Computed values

| Compound | Space group | Case | measured | Method | Remark | Result |
|---|---|---|---|---|---|---|
| CsHgScSe3 | #156 | - | - | HSEsol | - | calculated VBM–CBM gap 1.79 eV |
| Ag2Ga2TeS3 | #5 | - | - | r²SCAN | - | magnetic moment per atom 0.00 Bohr magnetons per atom |
| Zr2AlN MAX phase (10-11) | - | - | - | r²SCAN | - | WF 3.86 eV |
| Fe2Se3S | Pm | start: r²SCAN | - | GW (G0W0 from r2SCAN) | - | calculated VBM–CBM gap 0.87 eV |
| La2BeO4 | #62 | - | - | r²SCAN | - | formation enthalpy -3.35 eV atom⁻¹ |
| NaCa3Bi2N4 | #47 | - | - | r²SCAN | - | calculated VBM–CBM gap 0.00 eV |
| TiVFe4Si2 | #166 | - | - | r²SCAN | - | mean atomic volume 11.2 Å³/atom |
| Nb6GaGe | #200 | - | - | r²SCAN | - | rigidity modulus 56 GPa; Young's modulus (Y) 152 GPa |
| Ti3FeRu2P3 | #38 | - | - | r2SCAN+rVV10 | - | mean atomic volume 13.2 Å³/atom |
| NbTcSi | #189 | spin-orbit: if heavy | - | r2SCAN with the coupling to phonons | - | electronic heat capacity coefficient calculated with r2SCAN, after any correction for spin-orbit interaction 11.79 mJ/(mol K²) |
| CrHfSbO6 (210) | #102 | - | - | r2SCAN+U | may be polar | surface energy γ 1.72 J m-2 |
| MoTe2 | R3m | - | MoTe2 (P21/m): formation enthalpy -84 kJ/mol (powder, 298.15 K, quoted from O'Hare and Hope) | HSE06+D3 | - | formation enthalpy -0.33 eV atom⁻¹ |